DFT results

compound; symmetry; case; theory; remark; result; measured
Ba2S3; I41md; Y substitutional on Ba (5-fold site), with 25% yttrium; DFT (PBEsol); doubtful; "net spin moment of the cell 0.500 μB; largest spin moment on one atom 0.184 μB"; -
HfO4Zr(010) surface; Cmmm; 13.8 Å thin film; HSE06@PBE; -; electron affinity 3.13 eV; -
AlCu; R-3m; neutral Al-on-Cu antisite, 32-atom cell, Al-rich; PBE+D3(BJ); doubtful: it includes the strain energy of another functional's geometry; defect formation energy 0.06 eV; -
S3SeSn2; P3m1; Te substitutional on S (site 3 of 3), 1 out of 12; PBE0@PBE; -; "theoretical widest gap near the Fermi level 1.828 eV; theoretical gap between filled and empty levels 1.828 eV"; -
PS3Sn; R-3; 2D sheet, number of layers: 2; r2SCAN+rVV10; -; mean electron mass 0.73 m_e; -
InSb; Pmmn; (010) surface, 6.1 Å film; r2SCAN+D3(BJ); -; work function 5.03 eV; InSb (F-43m): work function 4.77 eV (300 K, photoelectric emission)
LaLuO3(001) surface; Pnma; 5.8 Å thin film; DFT (PBE); -; ionization energy 5.24 eV; -
Sc8P3I3; P-1; -; DFT (r2SCAN); -; density of states within about 0.4 eV of the Fermi level 0.715 states/eV per atom; -
wolframite InO4Ta(010) surface; -; 11.6 Å thin film; DFT (r2SCAN); -; surface energy 0.97 J/m2; -
LiPS3; C2/m; -; DFT (PBE); -; theoretical smallest direct gap 2.094 eV; -
Re4S3Se2Te3; Cm; -; PBE+D3(BJ); -; "density 9.584 g/cm³; mean distance to the nearest neighbour 2.492 Å; lattice constant a 26.48 Å; lattice constant b 3.129 Å; lattice constant c 5.849 Å; β of the conventional cell 98.93 °"; -
MgO; P42/mnm; (100) surface, 13.9 Å film; MACE-MPA-0 (machine-learned potential); -; surface energy 0.96 J/m2; MgO (Fm-3m): surface energy 1.2 J/m² ((100) face, fracture energy, fracture experiments)
Al2As3GaIn3P3(010) surface; Cm; 12.3 Å thin film; PBE0@PBE; -; theoretical band gap 2.42 eV; -
AlCl6Ga; -; 2D sheet; DFT (PBEsol); -; electron affinity 3.92 eV; -
HfVTe4; P2/m; sheet, 1 layer; DFT (LDA); -; work function 5.04 eV; -
Cr2Te4V(001) surface; C2/m; 12.3 Å thin film; DFT (PBE); -; surface energy 0.78 J/m2; -
Ge2PbSi(11-20) surface; R3m; 8.3 Å thin film; PBEsol+D3(BJ); -; work function 4.60 eV; -
graphite (C); P63/mmc; neutral H interstitial, 36-atom cell; B3LYP; -; "theoretical gap between filled and empty levels 0.000 eV; net spin moment of the cell 1 μB; largest spin moment on one atom 0.080 μB"; -
Cd4Te5Zn; Cm; neutral missing Te atom (site 2 of 5), supercell of 30 atoms; HSE06@PBE; -; "theoretical widest gap near the Fermi level 1.355 eV; theoretical gap between filled and empty levels 1.355 eV"; Cd0.8Zn0.2Te (alloy, F-43m): optical gap 1.57 eV (300 K, transmission cut-on energy, optical transmission)
TaReSi4; P-1; -; LAK; -; theoretical band gap 0.00 eV; -
As2GaIn(11-20) surface; P3m1; 6.3 Å thin film; HSE03; -; electron affinity 4.21 eV; -
GaAlP2; P-4m2; neutral P interstitial, 32-atom cell; DFT (PBE); -; largest spin moment on one atom 0.112 μB; -
TaW6(001) surface; C2/m; 7.0 Å thin film; EAM (force field); -; surface energy 3.02 J/m2; -
Zn2AsBr; R3m; -; PBE+D3(BJ); -; volume 24.9 Å³/atom; -
FeB-type TiSi; Pnma; (100) surface, 6.5 Å film; DFT (PBEsol); doubtful; density of states within about 0.2 eV of the Fermi level 0.571 states/eV per atom; -
Ge2NiZr; Pmn21; -; DFT (PBEsol); -; volume 15.8 Å³/atom; -
Ge2SeSnTe2(010) surface; Cm; 10.4 Å thin film; HSE06@PBE; -; electron affinity 4.01 eV; -
Cl2Sr; Pnnm; -; PET-OMAD-S (machine-learned potential); -; volume 32.5 Å³/atom; Cl2Sr (Fm-3m): volume 28.30 Å³/atom (diffraction)
In2SSe; -; 2D sheet; DFT (PBE); doubtful; electron affinity 4.74 eV; -
CoFe(010) surface; P21/m; 12.0 Å thin film; MACE-MPA-0 (machine-learned potential); -; surface energy 2.44 J/m2; -
beta-GaS; P63/mmc; 2D sheet, number of layers: 4; PBEsol+D3(BJ); -; ionization energy 5.69 eV; GaS (P63/mmc): ionisation energy 6.5 eV
O8Ti3Zr(100) surface; Cmmm; 9.7 Å thin film; DFT (LDA); -; ionization energy 7.62 eV; -